Sn₂Ge₂Te₃Se, sheet by DFT (PBEsol) → calculated band gap 0.75 eV
MgCdZn₄S₄Se₂ (C222, No. 21) by PET-OMat-S (machine-learned potential) → bulk modulus 59 GPa
InAl₃AsPSb₂ (Pmm2, No. 25), Al(In)⁰, 32-atom simulation cell, with respect to the elemental phases by DFT (PBE) → formation energy -0.39 eV
Li₄InGa₃Se₈ (R3m, No. 160) by MACE-MPA-0+D3(BJ) (machine-learned potential) → shear modulus (Hill average) 13.95 GPa, Young's modulus (Hill average) 37.20 GPa, elastic constant C11 61.65 GPa, elastic constant C12 29.43 GPa, elastic constant C13 21.55 GPa, elastic constant C33 67.16 GPa
Sc₃InN₄ (P4/mmm, No. 123), (110) facet, 6.8 Å thick film by DFT (LDA) → electron affinity 3.07 eV
NaHTeO4 (P21/c), Hg substituting for Na, 1 in 4 by DFT (PBE) → substitution energy 3.57 eV
CdZn₄S₄Se (R3m, No. 160) by PET-MAD-S 1.6 (machine-learned potential) (remark: without LO-TO splitting) → highest zone-center phonon 341 cm⁻¹
Ru₃IrO₈ (Pmmm, No. 47) by DFT (PBE) → lattice constant a 3.142 Å, lattice constant b 6.400 Å, lattice constant c 6.401 Å
Al4SbAs3 (P-43m) by PET-OMat-S (machine-learned potential) → formation energy -0.37 eV per atom
rocksalt BN by GFN1-xTB (tight binding) → volume 5.5 Å³ per atom; vs lab value: BN (F-43m): volume 5.91 Å³/atom (diffraction)
Mn₃Ir₂Al₃ (P6̄m2, No. 187), Zn(Al) (9-fold site), dopant: Zn, 8.33% by optB88-vdW → density of states within about 0.4 eV of the Fermi level 0.543 states/eV per atom, net spin moment of the cell 40.97 μB, largest spin moment on one atom 3.401 μB
GeSiS₄ (I4̄, No. 82), Ga(Si), on 1 of 5 sublattice sites by DFT (PBE) → net spin moment of the cell 0.976 μB, largest spin moment on one atom 0.082 μB
In2GaAlO6 (Cm) by SevenNet-0 (machine-learned potential) (remark: doubtful: the cell and its end members may not have kept one structure) → energy of mixing from Ga3AlO6 and In3AlO6 in the Cm structure 18.75 meV/atom
BiSb₅Te₉ (Cm, No. 8), sheet, 2 layers thick by DFT (LDA) → electron effective mass 0.09 electron masses
AlS, sheet by DFT (PBEsol) → ionization energy 6.21 eV
B3Al3P5As (Pmm2) by DFT (r2SCAN) → calculated widest gap near the Fermi level 0.924 eV, calculated gap between filled and empty levels 0.924 eV